Simulation summary

| Formula | Space group | System | Method | Mean atomic volume [Å3/atom] | experiment |
|---|---|---|---|---|---|
| WZ GaAs | - | - | DFT (LDA) | 22.3 | GaAs (F-43m): volume = 22.59 Å³/atom (diffraction) |
| TiCu2 | P6/mmm, no. 191 | - | DFT-PBEsol | 12.8 | - |
| AgNi4Sn | F-43m, no. 216 | - | DFT-PBEsol | 13.0 | - |
| Sr4SbPBr2 | I-4m2, no. 119 | - | r²SCAN+SOC | 34.2 | - |
| In2AlN3 | P-3m1, no. 164 | at 3 GPa | DFT-PBEsol | 11.0 | - |
| Ag2Ga2SeTe3 | C2 | - | DFT-HSE06 | 29.4 | - |
| MgAl2Se4 | I-42m, no. 121 | -1.5% biaxial strain in the (001) plane | DFT-r2SCAN | 24.9 | - |
| SiBr4 | I-42m, no. 121 | at 4 GPa | PET-OMAD-S+D3(BJ) (machine-learned potential) | 24.7 | SiBr4 (P21/c) at ambient pressure: volume = 33.91 Å³/atom (147 K, diffraction) |